CoNi$_{2}$Si$_{6}$ [I4/mmm] by DFT-PBEsol → a 3.785 Å, cell length c 15.99 Å, crystal density 5.000 g/cm3, mean nearest-neighbor separation 2.302 Å
ordered In$_{0.5}$Ga$_{0.5}$N [P-4m2] by GW (G0W0 from PBE) → calculated E$_{g}$ (direct) 0.577 eV [experimental value: In0.5Ga0.5N (alloy, wurtzite, P63mc): band gap = 1.75 eV (film, 295 K, optical absorption)]
IrCoAl$_{2}$ [P4/mmm], uniaxial strain ε = +1.2% along [001] by DFT-PBEsol → a 2.911 Å, cell length c 5.866 Å, crystal density 10.20 g/cm3, mean nearest-neighbor separation 2.502 Å, d$_{min}$(Co–first shell) 2.476 Å, maximum first-shell Co–neighbour separation r$_{max}$ 2.476 Å
FePd$_{2}$PtNi$_{4}$ [P4mm], uniaxial strain ε = +1.5% along [001] by DFT-r2SCAN → net magnetic moment μ 0.89 μB per atom
Pb2SnSe2Te [I4mm], -2.25% uniaxial strain along [100], other dimensions held by PET-MAD-S 1.6 (machine-learned potential) → strain energy 6.259 meV/atom, uniaxial stress σ (positive in tension) -1.464 GPa
MgPt [P213], -1.5% biaxial strain in the (001) plane by DFT-PBE → density of states within about 0.2 eV of the Fermi energy 0.399 states/eV per atom, strain energy 3.491 meV/atom, mean biaxial stress (tension positive) -2.327 GPa
Ge4S2SeTe [Cm] by DFT-HSE06 (remark: doubtful: it includes the strain energy of another functional's geometry) → ΔE relative to the Pm ordered structure (22% unlike pairs) -3.484 meV/atom
rutile VO2 [P42/mnm], -2.4% biaxial strain in the (110) plane by DFT-PBEsol → atomic volume 9.3 Å³ per atom [experimental value: unstrained VO2 (P42/mnm): volume = 9.77 Å³/atom (diffraction)]
HfNiSi$_{4}$ [R-3m] by SCAN → density of states within about 0.2 eV of the Fermi energy 0.304 states/eV per atom
Cu$_{2}$InGaO$_{4}$ [P-3m1], (0001) in-plane biaxial strain of +2.4% by DFT-PBEsol → strain along the (0001) plane normal -1.291 %
NiAs-type CrTe [P63/mmc] by MS2 → net magnetic moment μ 1.82 μB per atom [experimental value: saturation moment per atom = 1.15 μB (NiAs-type hexagonal, 2 K, vibrating sample magnetometry)]
Ru$_{5}$Si$_{3}$ [Pbam], (001) in-plane biaxial strain of +1.6% by TPSS (remark: doubtful: the average over energy may be far from the value at the Fermi level itself, and can even change the other way) → density of states within about 0.4 eV of the Fermi energy 0.720 states/eV per atom
Cd$_{6}$S$_{4}$SeTe [P3m1] by DFT-PBEsol → bulk modulus B 55 GPa
ZrW$_{2}$MoN$_{4}$ [P2/m] by SevenNet-0 (machine-learned potential) → heat of formation -0.60 eV atom⁻¹
ordered AlP$_{0.25}$As$_{0.75}$ [Cm], (001) in-plane biaxial strain of -0.75% by GFN1-xTB (tight binding) → strain energy 0.845 meV/atom, mean biaxial stress (tension positive) -0.837 GPa
LaTaCoAu [Amm2] by LAK → density of states within about 0.2 eV of the Fermi energy 0.763 states/eV per atom, average Fermi velocity 3.316 10⁵ m/s
silica [I4/mmm] by DFT-PBEsol → a 8.961 Å, cell length c 5.244 Å, crystal density 1.896 g/cm3, mean nearest-neighbor separation 1.607 Å, shortest distance between silicon and a neighbouring atom 1.605 Å [experimental value: SiO2 (hexagonal): density = 2650 kg/m³, or 2.65 g/cm³ (298 K)]
Pb$_{2}$ZrSnO$_{6}$ [Cm] by DFT-r2SCAN → electron effective mass m* 0.35 m_0
ordered In$_{0.5}$Ga$_{0.5}$Se, 2D sheet by DFT-PBEsol (remark: without LO-TO splitting) → highest optical phonon frequency at Γ 273 cm-1
TiNbCN [R3m] by DFT-PBEsol → atomic volume 10.2 Å³ per atom
BC$_{2}$O [Pmm2] by DFT-PBEsol → density of states within about 0.2 eV of the Fermi energy 0.164 states/eV per atom, average Fermi velocity 6.242 10⁵ m/s
SrSc$_{2}$ZrO$_{6}$ [R32] by DFT-PBE → electron effective mass m* 0.70 m_0
MgCd$_{3}$Cu$_{2}$O$_{6}$ [P3m1], (0001) in-plane biaxial strain of +0.8% by DFT-PBEsol → calculated band gap E$_{g}$ 0.00 eV
Ba$_{2}$SnTiO$_{6}$ [P4/mmm], keeping the Pb$_{2}$SnTiO$_{6}$ lattice by PBEsol+U → calculated band gap E$_{g}$ 2.01 eV
ZrSi$_{2}$O$_{6}$ [C222] by DFT-PBE → atomic volume 17.4 Å³ per atom
NiAgCu$_{2}$ [P2$_{1}$/m], (010) in-plane biaxial strain of -1% by DFT-PBEsol → a 4.500 Å, unit-cell parameter b 2.668 Å, cell length c 8.411 Å, crystal density 9.822 g/cm3, mean nearest-neighbor separation 2.494 Å, d$_{min}$(Ag–first shell) 2.610 Å
LaYAl$_{2}$O$_{6}$ [R32] by DFT (LDA) (remark: doubtful) → hole effective mass m$_{h}$* harmonically averaged over directions 0.980 m_0
Sn$_{4}$GeS$_{3}$Te$_{2}$ [R3m] by HSE03 (remark: doubtful: the gap is so narrow that the bands may be crossed or inverted) → calculated E$_{g}$ (direct) 0.244 eV
Mg$_{2}$In$_{2}$O$_{5}$ [P6$_{3}$/mmc] by rSCAN → calculated band gap E$_{g}$ 1.86 eV
TaNb$_{2}$WRu$_{2}$ [P4mm], (110) in-plane biaxial strain of +1.5% by TPSS → density of states within about 0.2 eV of the Fermi energy 0.859 states/eV per atom
Ag$_{3}$CuNi$_{2}$Sn$_{2}$ [P-4m2], (001) in-plane biaxial strain of +0.8% by DFT-r2SCAN → density of states within about 0.2 eV of the Fermi energy 0.401 states/eV per atom
TiNbMo2 [Imm2], +1.6% biaxial strain in the (001) plane by DFT-PBEsol → maximum first-shell Ti–neighbour separation r$_{max}$ 3.207 Å, strain along the (001) plane normal -1.789 %